{"compound": "cubic ThRhP", "space_group": "F-43m", "method": "DFT (r2SCAN)", "E_f [eV per atom]": -1.14}
{"compound": "B2 NiHf", "space_group": "Pm-3m", "expt.": "NiHf (Cmcm): formation enthalpy = -96.6 kJ/mol (298 K, direct synthesis calorimetry)", "method": "DFT (LDA)", "remark": "doubtful: it includes the strain energy of another functional's geometry", "E_f [eV per atom]": -0.42}
{"compound": "tetragonal CuInSiTe4", "space_group": "I-4", "method": "WC", "remark": "doubtful: it includes the strain energy of another functional's geometry", "E_f [eV per atom]": -0.12}
{"compound": "orthorhombic Sr2MgSe3", "space_group": "Immm", "method": "LAK", "remark": "doubtful: it includes the strain energy of another functional's geometry", "E_f [eV per atom]": -1.89}
{"compound": "tetragonal PbS", "space_group": "I4/mmm", "expt.": "PbS (Fm-3m): formation enthalpy = -100 kJ/mol, or -0.518 eV/atom (298 K)", "method": "rev-vdW-DF2", "E_f [eV per atom]": -0.58}
{"compound": "TiW3S4Se4", "space_group": "P3m1", "method": "DFT (LDA)", "remark": "doubtful: it includes the strain energy of another functional's geometry", "E_f [eV per atom]": -0.88}
{"compound": "monoclinic Ag4Cd2SiGeSe4Te4", "space_group": "C2", "method": "DFT (PBEsol)", "E_f [eV per atom]": -0.19}
{"compound": "monoclinic Ga2Al2NAs3", "space_group": "Cm", "method": "PET-OMat-S (machine-learned potential)", "E_f [eV per atom]": -0.39}
{"compound": "orthorhombic KLaTi2O6", "space_group": "Amm2", "method": "DFT (PBEsol)", "E_f [eV per atom]": -3.19}
{"compound": "tetragonal Ti4TaSi5", "space_group": "P4/mmm", "method": "DFT (PBEsol)", "E_f [eV per atom]": -0.51}
{"compound": "rhombohedral In7GaN5Sb3", "space_group": "R3m", "method": "DFT (r2SCAN)", "E_f [eV per atom]": 0.10}
{"compound": "monoclinic In5Ga3N8", "space_group": "C2/m", "method": "DFT (LDA)", "remark": "doubtful: it includes the strain energy of another functional's geometry", "E_f [eV per atom]": -0.09}
{"compound": "hexagonal RbErS2", "space_group": "P63/mmc", "method": "PET-OMat-S (machine-learned potential)", "E_f [eV per atom]": -1.86}
{"compound": "ScAuHg", "space_group": "P4/mmm", "method": "optB88-vdW", "E_f [eV per atom]": -0.68}
{"compound": "VMoPt4", "space_group": "Pmmm", "method": "DFT (PBEsol)", "E_f [eV per atom]": -0.49}
{"compound": "monoclinic Co4PtNi3", "space_group": "C2/m", "method": "DFT (LDA)", "remark": "doubtful: it includes the strain energy of another functional's geometry", "E_f [eV per atom]": 0.04}
{"compound": "Pd2CuSn", "space_group": "Pmmn", "method": "DFT (r2SCAN)", "E_f [eV per atom]": -0.39}
{"compound": "orthorhombic HgBe3S3Se", "space_group": "Pmm2", "method": "PET-OMat-S (machine-learned potential)", "E_f [eV per atom]": -0.71}
{"compound": "monoclinic Cd2Al3GaTe8", "space_group": "C2", "method": "DFT (LDA)", "remark": "doubtful: it includes the strain energy of another functional's geometry", "E_f [eV per atom]": -0.36}
{"compound": "trigonal Sc6Sn2O", "space_group": "P-3m1", "method": "DFT (PBEsol)", "E_f [eV per atom]": -1.15}
{"compound": "tetragonal In4GaP4As", "space_group": "I-4m2", "method": "MACE-MPA-0 (machine-learned potential)", "E_f [eV per atom]": -0.26}
{"compound": "monoclinic Mn16PbGe", "space_group": "C2/m", "method": "r2SCAN-L", "remark": "doubtful: it includes the strain energy of another functional's geometry", "E_f [eV per atom]": 0.25}
{"compound": "rhombohedral Si4NbC3N2", "space_group": "R-3m", "method": "DFT (r2SCAN)", "E_f [eV per atom]": -0.02}
{"compound": "orthorhombic LaInOSe2", "space_group": "Aem2", "method": "PBEsol+D3(BJ)", "E_f [eV per atom]": -1.90}
{"compound": "orthorhombic PbSn2MgTe4", "space_group": "Pmm2", "method": "DFT (r2SCAN)", "E_f [eV per atom]": -0.47}
{"compound": "In3GaN2As2", "space_group": "Cm", "method": "DFT (PBEsol)", "E_f [eV per atom]": -0.05}
{"compound": "cubic TaVW2", "space_group": "Fm-3m", "method": "DFT (r2SCAN)", "E_f [eV per atom]": -0.04}
{"compound": "hexagonal Au2SnBi", "space_group": "P-6m2", "system": "ordered P-6m2 structure with 50% unlike-atom pairs", "method": "DFT (LDA)", "remark": "doubtful: it includes the strain energy of another functional's geometry", "E_f [eV per atom]": -0.13}
{"compound": "orthorhombic RuZr2N", "space_group": "Immm", "method": "MACE-MPA-0 (machine-learned potential)", "E_f [eV per atom]": -0.68}
{"compound": "orthorhombic CoAu4Cu3", "space_group": "Pmmm", "method": "hybrid DFT (HSE06)", "remark": "doubtful: the cell isn't fully relaxed", "E_f [eV per atom]": -0.07}
{"compound": "MgAlInHfO6", "space_group": "R3", "method": "MACE-MPA-0 (machine-learned potential)", "E_f [eV per atom]": -2.83}
{"compound": "monoclinic Hf3TiRh4Si4", "space_group": "Cm", "method": "hybrid DFT (HSE06)", "remark": "doubtful: it includes the strain energy of another functional's geometry", "E_f [eV per atom]": -1.21}